Calculated properties

Si5GeN8 (Pm) was studied in GGA-PBEsol, where its volume equals 10.8 Å³ per atom.
Within GGA-PBEsol, MnFe2Co3 (Pmmm) (remark: doubtful) is found to have a volume of 10.4 Å³ per atom.
Within GGA-PBE, TaMo2 (I4/mmm) is found to have a volume of 16.5 Å³ per atom.
Na6LiAgS4 (C2/m) was studied in PET-MAD-S 1.6 (machine-learned potential), where its volume equals 22.9 Å³ per atom.
Within GGA-PBE, TiNbSi2 (Pmmm) (uniaxial [010] strain of +1.5%) is found to have a volume of 15.4 Å³ per atom.
Fe3Ni5 (Pmm2) (biaxially strained by -1% in the (001) plane) was studied in GGA-PBE, where its volume equals 11.1 Å³ per atom.
Cu2ZnSnS4 (I-4) (-2.25% uniaxial strain along [001]) was studied in SevenNet-0 (machine-learned potential), where its volume equals 20.3 Å³ per atom. In experiments on unstrained Cu2ZnSnS4 (I-4), the volume is 20.02 Å³/atom (293 K, diffraction).
Within DFT-LDA, LaLuAl2O6 (I-42m) is found to have a volume of 10.0 Å³ per atom.